Calculated properties

According to r²SCAN+D3(BJ)-ATM, rutile vanadium(IV) oxide has a net magnetic moment μ of 0.33 μB per atom.

At the DFT (r2SCAN) level, MnZnOTe (space group P3m1, trigonal) (+2% biaxial strain in the (0001) plane) shows a net magnetic moment μ of 1.25 μB per atom.

According to DFT (PBE), platinum manganese (space group Pm-3m, cubic) (remark: not the ground state) has a net magnetic moment μ of 2.24 μB per atom.

At the DFT (r2SCAN) level, In2Co3Ni3C2 (space group P-4m2) shows a net magnetic moment μ of 0.39 μB per atom.

According to DFT (r2SCAN), bcc elemental iron (space group Im-3m, cubic) has a net magnetic moment μ of 2.63 μB per atom. When Fe (Im-3m) is measured, the saturation moment per atom is 2.219 μB (0 K).

According to PBE+U, 6H hexagonal perovskite Ba3Cr2MoO9 has a net magnetic moment μ of 0.00 μB per atom.

According to DFT (r2SCAN), europium digermanide (space group P6/mmm, hexagonal) has a net magnetic moment μ of 2.31 μB per atom.

According to PBE+U, Cd3FeC4O12 (space group P-1, triclinic) has a net magnetic moment μ of 0.20 μB per atom.

At the DFT (r2SCAN) level, Ca4CrRe2O12 (space group R-3m) shows a net magnetic moment μ of 0.10 μB per atom.

According to optB88-vdW, InVTe2Se2 (space group P-6m2) has a net magnetic moment μ of 0.20 μB per atom.

According to DFT (PBE), cobaltous oxide (space group P63/mmc, hexagonal) has a net magnetic moment μ of 0.00 μB per atom.

At the revPBE level, D022 Mn3Ga (space group I4/mmm, tetragonal) (+3% uniaxial strain along [100]) shows a net magnetic moment μ of 0.40 μB per atom. In experiments on unstrained Mn3Ga (tetragonal D0_22, I4/mmm), the saturation moment per atom is 0.25 μB (approximate value).

According to DFT (LDA), Mn2AuGa (space group P4/mmm, tetragonal) has a net magnetic moment μ of 0.00 μB per atom.

At the PBEsol+U level, ScBi2FeO6 (space group R3, rhombohedral) (-1.2% uniaxial strain along [0001]) shows a net magnetic moment μ of 0.50 μB per atom.

At the hybrid DFT (HSE06) level, LaMnPO (space group P4/nmm, tetragonal) (at 4 GPa) shows a net magnetic moment μ of 0.00 μB per atom.

At the DFT (r2SCAN) level, MnFe2Pt (space group Pmm2, orthorhombic) (+2% biaxial strain in the (100) plane) shows a net magnetic moment μ of 2.51 μB per atom.

At the DFT (PBE) level, ScBiFe2O6 (space group R3, rhombohedral) shows a net magnetic moment μ of 0.00 μB per atom.

At the DFT (r2SCAN) level, Co2SO4F2 (space group C2/c, monoclinic) shows a net magnetic moment μ of 0.00 μB per atom.

At the DFT (LDA) level, L12 Ni3Fe (space group Pm-3m, cubic) (at 2.5 GPa) shows a net magnetic moment μ of 1.15 μB per atom. In the lab, Fe0.25Ni0.75 (Pm-3m) at ambient pressure shows a saturation moment per atom of 1.22 μB (single crystal, 300 K, atomically ordered, volume magnetization).

At the vdW-DF-cx level, FePtPdNi (space group R3m, rhombohedral) (-1% biaxial strain in the (10-10) plane) shows a net magnetic moment μ of 0.98 μB per atom.

At the DFT (LDA) level, dilithium cuprate (space group Imm2, orthorhombic) (remark: doubtful) shows a net magnetic moment μ of 0.20 μB per atom. Experimentally, Li2CuO2 (Immm) has a saturation moment per atom of 0.198 μB (single crystal, in a saturating field, 1.45 K, pulsed-field magnetization to 60 T).

At the DFT (r2SCAN) level, Cd4Mn2O7 (space group Cmce) shows a net magnetic moment μ of 0.00 μB per atom.

At the DFT (r2SCAN) level, NaFeCrO4 (space group P4322, tetragonal) shows a net magnetic moment μ of 0.43 μB per atom.

At the PBE+U level, Sr3V2AlO9 (space group Cm) shows a net magnetic moment μ of 0.07 μB per atom.